Computed values

Formula & Space group & Case & observed & Functional & Remark & Result \\
\hline
the aqueous half-reaction [CeO(H2O)6]²⁺ + e⁻ ⇌ [Ce(OH)2(H2O)5]⁺ & - & - & - & LC-ωPBE-D3(BJ)/SMD//B3LYP-D4 with no outer waters and a literature proton hydration energy & the same calculation in ωB97M-V/SMD missed its lab check; the method's mean absolute error on like measurements is 0.44 V & E°_red (vs. SHE) 0.92 V \\
aqueous [TiO(H₃PO₄)(H₂O)₄]²⁺ ion & - & distorted octahedral, singlet, ligand bound by 1 phosphoryl O, protonated at phosphoryl O ×3; ligand, in any protonation state: phosphate & - & B3LYP-D4/C-PCM with no outer waters & - & bond length from Ti to the ligand's phosphoryl O 2.002 Å; length of the terminal Ti–oxo bond 1.610 Å; minimum Ti–O(H2O) bond distance 2.077 Å; length of the longest titanium–water bond 2.616 Å \\
rutile SnO₂ & P4₂/mnm, #136 & P dopant on an O site, charge +5, P relaxed off the site, like an interstitial beside a vacancy, no free-carrier scattering, averaged over directions & - & r²SCAN + T-matrix and Boltzmann transport & this method missed its lab check on dopants that give free carriers; the defect's scattering is probably a little low; its structure depends on the supercell's size & κ_L at room temperature with 1 × 10¹⁷ defects/cm³ 47.0 W/m-K; phonon thermal conductivity at room temperature and a defect density of 1 × 10¹⁸ cm⁻³ 45.8 W/m-K; 300 K lattice thermal conductivity at a defect density of 1E19 cm-3 37.8 W/m-K; lattice thermal conductivity at room temperature for a defect concentration of 1 × 10²⁰ cm⁻³ 18.4 W/m-K; lattice thermal conductivity (LTC) with 1 × 10^21 defects/cm^3 at room temperature 6.09 W/m-K \\
Ni2NbAl & Fm-3m & r2SCAN structure & - & r²SCAN + Boltzmann transport with a constant mean free path & this method missed its lab check; the lattice has imaginary phonons at 295 K in one or more functionals & single-band carrier concentration at 295 K from the absolute value of the mean R_H 2.08 ×10²² cm⁻³; μ_H(295 K) per nm of mean free path 2.39 cm2/V·s \\
Al(N(CH3)2)2(acac) adsorbed on Al/Rh-terminated RhAl(110) & - & acac: acetylacetonate & - & rev-vdW-DF2 & this method missed its lab check & adsorbate binding energy (negative = attractive) -2.29 eV; ΔE_f (vs. Al(s), CH₄(g), H₂O(g), NH₃(g), H₂(g)) 4.51 eV \\
Mg-Ta codoped zincblende AlN with 25% and 12.5% of the cations replaced, respectively & - & stress-free, one quasi-random Al30Mg12Ta6N48 cell & - & DFT (PBEsol) & not checked against measurements & a-axis length 4.514 Å \\
pseudomorphic Pt on a MoS₂ monolayer & - & 2 monolayers & - & r²SCAN+rVV10 & - & E_vac − E_F 5.73 eV; closest film–substrate contact to S, first film layer 2.26 Å; Bader atomic charge averaged over the first layer 0.08 e; surface-layer spin moment per atom, magnitude, from Hirshfeld analysis 0.54 μ_B; d-band centre of the outermost atomic layer, referenced to the Fermi energy -1.80 eV \\
*CFCOH → *CFCO + *H over Rh(211) & - & - & - & harmonic transition-state theory on r²SCAN+rVV10//rev-vdW-DF2 & the same calculation in rev-vdW-DF2 missed its lab check on barriers; the slab's lower magnetic state isn't used & log₁₀ of the forward rate constant k_f (s⁻¹) at 200 °C 5.3; log₁₀ of the forward rate constant k_f (s⁻¹) at 300 °C 6.7; log₁₀ of the forward rate constant k_f (s⁻¹) at 400 °C 7.7; log10(k_rev/s⁻¹) at 300 °C, per site at unit coverages 2.1; log10 of the reactive sticking coefficient at 300 °C 0.0 \\
wurtzite GaN & - & O-vacancy pair (O_{N}–V_{Ga}), charge +1, spin 3/2, about Cs symmetry, nucleus: Ga with 4 N at 1.93 to 1.95 Å, 1.94 Å from the atom with the most spin, mean of 2 alike & - & r²SCAN on HSE06 geometries & a state with opposed spins is lower; the ground state is unsure; the isotropic part lacks core polarization; in a test radical the isotropic part was over 25% off the all-electron value & isotropic hf interaction constant a of ⁶⁹Ga -35.3 MHz; axial hyperfine coupling constant b of ⁶⁹Ga (with A∥ = a + 2b) 0.46 MHz \\
trigonal Te & P3₁21, #152 & H at a substitutional site & - & HSE06 hybrid DFT & a further charge may be stable; this method missed its lab check & highest thermodynamically stable charge state 1 e; lowest value of q among the stable charge states -1 e \\
Bi2PdO4 & I4cm & - & a = 8.623, c = 5.909 Å (diffraction) & r2SCAN meta-GGA & - & unit cell dimension a 9.080 Å; lattice constant c 5.609 Å \\
monoclinic HfO2 & P21/c & Ni on Hf's site, net spin 1 μB at charge +1 and 2 μB at charge 0 & - & HISS & the same atoms are lower as another defect; the spin is unsure; this method missed its lab check & trap level E_t − E_v (+/0) 0.77 eV; trap depth E_c − E_t (+/0) 5.81 eV \\